Calculated properties

compound & space group & system & functional & remark & result & experiment \\
\hline
scheelite-type yttrium orthovanadate & I41/a & -1% biaxial strain in the (100) plane & r2SCAN & - & lattice constant c 11.09 Å; density 4.831 g/cm³; mean distance to the nearest neighbour 1.825 Å; shortest distance from V to its first shell of neighbours 1.717 Å; longest distance from V to its first shell of neighbours 1.724 Å; strain normal to the (100) plane 0.985 % & unstrained YVO4 (I41/a): a = 5.04, c = 11.24 Å (powder, X-ray diffraction); unstrained YVO4 (I41/amd): density 4.22 g/cm³ (298 K) \\
Sn2Ge3C & P3m1 & +2.4% biaxial strain in the (10-10) plane & r2SCAN & - & lattice constant c 10.12 Å; density 5.570 g/cm³; mean distance to the nearest neighbour 2.315 Å; shortest distance from Ge to its first shell of neighbours 2.017 Å; longest distance from Ge to its first shell of neighbours 2.576 Å; strain normal to the (10-10) plane -1.372 % & - \\
BaMn2Sb2 & I4/mmm & +1% uniaxial strain along [100] & PBEsol & not the ground state & lattice constant c 12.47 Å; density 6.581 g/cm³; mean distance to the nearest neighbour 2.831 Å; shortest distance from Sb to its first shell of neighbours 2.645 Å; longest distance from Sb to its first shell of neighbours 2.648 Å; mean transverse strain -0.382 % & unstrained BaMn2Sb2 (tetragonal ThCr2Si2-type, I4/mmm): c = 14.28 Å (single crystal, 6 K, single-crystal neutron diffraction) \\
SrCuTeF & P4/nmm & +1.2% uniaxial strain along [100] & r2SCAN & - & lattice constant c 9.130 Å; density 5.950 g/cm³; mean distance to the nearest neighbour 2.580 Å; shortest distance from Cu to its first shell of neighbours 2.655 Å; longest distance from Cu to its first shell of neighbours 3.017 Å; mean transverse strain -0.380 % & unstrained SrCuTeF (P4/nmm): a = 4.247, c = 9.2 Å (diffraction cell quoted from ICSD entry 183708) \\
CsNdO2 & R-3m & at 2 GPa & PBEsol & doubtful & lattice constant c 20.14 Å; shortest distance from O to its first shell of neighbours 2.362 Å; longest distance from O to its first shell of neighbours 2.362 Å; change in volume -2.453 % & - \\
BeCu2Cl4 & I-42m & at 16 GPa & HSE06 & doubtful: two programs disagree under PBEsol & lattice constant c 10.01 Å & - \\
B2PAs & P-4m2 & -3.6% uniaxial strain along [100] & r2SCAN & - & lattice constant c 4.698 Å; density 4.311 g/cm³; mean distance to the nearest neighbour 1.974 Å; shortest distance from B to its first shell of neighbours 1.946 Å; longest distance from B to its first shell of neighbours 2.049 Å; mean transverse strain 0.410 % & - \\
FrNa2AsS4 & I-42m & +2.25% biaxial strain in the (100) plane & r2SCAN & - & lattice constant c 9.115 Å; density 3.265 g/cm³; mean distance to the nearest neighbour 2.517 Å; shortest distance from Na to its first shell of neighbours 2.832 Å; longest distance from Na to its first shell of neighbours 2.917 Å; strain normal to the (100) plane -1.675 % & - \\
CrMn2Ni & P4/mmm & +1.5% uniaxial strain along [100] & r2SCAN & doubtful & lattice constant c 5.804 Å; density 6.968 g/cm³; mean distance to the nearest neighbour 2.561 Å; shortest distance from Ni to its first shell of neighbours 2.547 Å; longest distance from Ni to its first shell of neighbours 3.045 Å; mean transverse strain -0.516 % & - \\
ScAuO2 & P63/mmc & - & HSE06 & doubtful: two programs disagree under PBEsol & lattice constant c 12.10 Å; mean distance to the nearest neighbour 2.058 Å & - \\
h-boron nitride & P63/mmc & +0.75% uniaxial strain along [1-100] & r2SCAN+rVV10 & doubtful & lattice constant c 6.525 Å & unstrained BN (hexagonal, P63/mmc): c = 6.66 Å (300 K) \\
BaCuZn3 & I4mm & - & r2SCAN & doubtful: two programs disagree under PBEsol & lattice constant c 10.95 Å & - \\
rhombohedral KNbO3 & R3m & +1.5% uniaxial strain along [11-20] & r2SCAN & - & lattice constant c 6.971 Å; density 4.565 g/cm³; mean distance to the nearest neighbour 2.067 Å; shortest distance from O to its first shell of neighbours 1.872 Å; longest distance from O to its first shell of neighbours 2.203 Å; mean transverse strain -0.409 % & unstrained KNbO3 (Amm2): density 4.64 g/cm³ (298 K) \\
MoB & I41/amd & +0.8% biaxial strain in the (100) plane & r2SCAN & - & lattice constant c 17.10 Å; density 8.521 g/cm³; mean distance to the nearest neighbour 2.095 Å; shortest distance from Mo to its first shell of neighbours 2.317 Å; longest distance from Mo to its first shell of neighbours 2.532 Å; strain normal to the (100) plane -0.513 % & unstrained MoB (tetragonal, I41/amd): a = 3.11, c = 16.95 Å, density 8.77 g/cm³ (X-ray density) \\
W2TiMoTe8 & P-6m2 & -0.75% uniaxial strain along [11-20] & r2SCAN+rVV10 & - & lattice constant c 28.28 Å; density 8.125 g/cm³; mean distance to the nearest neighbour 2.730 Å; shortest distance from Te to its first shell of neighbours 2.725 Å; longest distance from Te to its first shell of neighbours 2.750 Å; mean transverse strain 0.165 % & - \\
cooperite (platinum(II) sulfide) & - & -3% biaxial strain in the (100) plane & r2SCAN & - & lattice constant c 5.927 Å; density 10.45 g/cm³; mean distance to the nearest neighbour 2.283 Å; shortest distance from Pt to its first shell of neighbours 2.275 Å; longest distance from Pt to its first shell of neighbours 2.306 Å; strain normal to the (100) plane 2.724 % & unstrained PtS (P42/mmc): a = 3.47, c = 6.11 Å (X-ray powder diffraction), density 10.04 g/cm³ (300 K) \\
ZnAlPS & R3m & -1% biaxial strain in the (10-10) plane & r2SCAN & - & lattice constant c 18.56 Å; density 3.269 g/cm³; mean distance to the nearest neighbour 2.304 Å; shortest distance from S to its first shell of neighbours 2.292 Å; longest distance from S to its first shell of neighbours 2.375 Å; strain normal to the (10-10) plane 0.726 % & - \\
ε-indium sulfide & - & -0.5% biaxial strain in the (10-10) plane & HSE06 & - & lattice constant c 17.58 Å; density 4.915 g/cm³; mean distance to the nearest neighbour 2.553 Å; shortest distance from In to its first shell of neighbours 2.551 Å; longest distance from In to its first shell of neighbours 2.711 Å; strain normal to the (10-10) plane 0.508 % & unstrained In2S3 (R-3c): a = 6.561, c = 17.57 Å (diffraction); unstrained In2S3 (β, I41/amd): density 4.613 g/cm³ (single crystal) \\
hexagonal MnCoGe & P63/mmc & -3% uniaxial strain along [11-20] & r2SCAN & - & lattice constant c 5.352 Å; density 8.198 g/cm³; mean distance to the nearest neighbour 2.431 Å; shortest distance from Co to its first shell of neighbours 2.318 Å; longest distance from Co to its first shell of neighbours 2.738 Å; mean transverse strain 1.026 % & unstrained MnCoGe (P63/mmc): a = 4.067, c = 5.284 Å (neutron diffraction) \\
LiNbO3-type zinc metastannate & R3c & - & r2SCAN & doubtful: two programs disagree under PBEsol & lattice constant c 14.02 Å & a = 5.262, c = 14.003 Å (powder) \\
Al2BP2As & P3m1 & -1.5% biaxial strain in the (10-10) plane & r2SCAN & - & lattice constant c 9.080 Å; density 3.111 g/cm³; mean distance to the nearest neighbour 2.171 Å; shortest distance from P to its first shell of neighbours 1.954 Å; longest distance from P to its first shell of neighbours 2.328 Å; strain normal to the (10-10) plane 0.926 % & - \\
AgGaGeSe4 & I-4 & -1.2% uniaxial strain along [100] & r2SCAN & - & lattice constant c 10.56 Å; density 5.290 g/cm³; mean distance to the nearest neighbour 2.425 Å; shortest distance from Ag to its first shell of neighbours 2.643 Å; longest distance from Ag to its first shell of neighbours 2.645 Å; mean transverse strain 0.379 % & unstrained AgGaGeSe4 (tetragonal, I-42d): density 5.389 g/cm³ (calculated from X-ray cell) \\
FrOsF6 & R-3m & +1% biaxial strain in the (10-10) plane & HSE06 & - & lattice constant c 8.518 Å; density 5.187 g/cm³; mean distance to the nearest neighbour 2.050 Å; shortest distance from F to its first shell of neighbours 1.880 Å; longest distance from F to its first shell of neighbours 1.881 Å; strain normal to the (10-10) plane -0.637 % & - \\
Ba10CaLa & I4/mmm & -2% biaxial strain in the (100) plane & r2SCAN & - & lattice constant c 29.62 Å; density 3.710 g/cm³; mean distance to the nearest neighbour 4.143 Å; shortest distance from La to its first shell of neighbours 4.032 Å; longest distance from La to its first shell of neighbours 4.120 Å; strain normal to the (100) plane 0.820 % & - \\